Calculated properties

formula & symmetry & method & result & experiment \\
\hline
PbCd(BO₃)₂ & R3̄ & HSE06+D3 & theoretical min. direct gap 3.64 eV; volumetric mass density 6.56 g/cm3; E_hull (compound itself excluded from the hull) -7 meV/atom & - \\
lanthanum titanium oxide La₂Ti₂O₇ & Cmc2₁ & HSE06 & theoretical min. direct gap 4.61 eV & La2Ti2O7 (P21): optical gap = 4.0 eV \\
β-Be₃N₂ & - & HSE06 & theoretical min. direct gap 6.17 eV & Be3N2 (Ia-3): band gap = 3.8 eV (film, ellipsometry) \\
LiNO3 & R-3c & HSE06 & theoretical min. direct gap 5.48 eV & - \\
Rb2Si3B2O10 & Fdd2 & HSE06 & theoretical min. direct gap 7.31 eV & - \\
Ac₂TeS₂ & P3̄m1 & HSE06 & theoretical min. direct gap 3.39 eV & - \\
LiGaI2 & P21/m & HSE06 & theoretical min. direct gap 1.82 eV & - \\
cubic diamond (C) & - & HSE06 & theoretical min. direct gap 6.99 eV & smallest direct gap = 7.3 eV (diamond, 298 K) \\
magnesite (MgCO3) & R-3c & HSE06 & theoretical min. direct gap 7.69 eV & - \\
Zn₂GaSe₃Br & Pm & HSE06 & theoretical min. direct gap 2.41 eV & - \\
rubidium iridium fluoride Rb₃IrF₆ & P2₁/c & HSE06 & theoretical min. direct gap 4.70 eV & - \\
lithium copper oxide Li₃CuO₂ & Pn3̄m & rev-vdW-DF2 & theoretical min. direct gap 0.30 eV & - \\
sodium tin fluoride NaSnF₃ & Pnma & HSE06 & theoretical min. direct gap 4.98 eV & - \\
ThNBr & P4/nmm & r2SCAN+D4 & theoretical min. direct gap 3.12 eV & - \\
hexagonal Li2O2 & P63/mmc & HSE06 & theoretical min. direct gap 4.44 eV & optical gap = 3.0 eV (powder, 295 K, UV/Vis diffuse reflectance) \\
KLa₃P₂Te₂ & R3̄m & HSE06 & theoretical min. direct gap 1.25 eV & - \\
copper indium aluminum oxide Cu₅In₂Al₃O₁₀ & C2/m & HSE06 & theoretical min. direct gap 2.68 eV & - \\
Ba4O3I2 & C222 & HSE06 & theoretical min. direct gap 3.20 eV & - \\
Li2SiO3 & Cmc21 & HSE06 & theoretical min. direct gap 7.50 eV & - \\
indium aluminum oxide InAlO₂ & I4̄2d & HSE06 & theoretical min. direct gap 2.55 eV; volumetric mass density 4.81 g/cm3; E_hull (compound itself excluded from the hull) 254 meV/atom & - \\
actinium magnesium niobium oxide Ac₃Mg₂NbO₉ & P3̄c1 & r²SCAN & theoretical min. direct gap 3.61 eV & - \\
Y₂CAt₂ & R3̄m & HSE06 & theoretical min. direct gap 1.53 eV & - \\
cubic CsPbF3 & Pm-3m & HSE06 & theoretical min. direct gap 3.81 eV & - \\
indium fluoride InF₃ & R3̄c & r2SCAN+rVV10 & theoretical min. direct gap 5.12 eV & band gap = 8.2 eV \\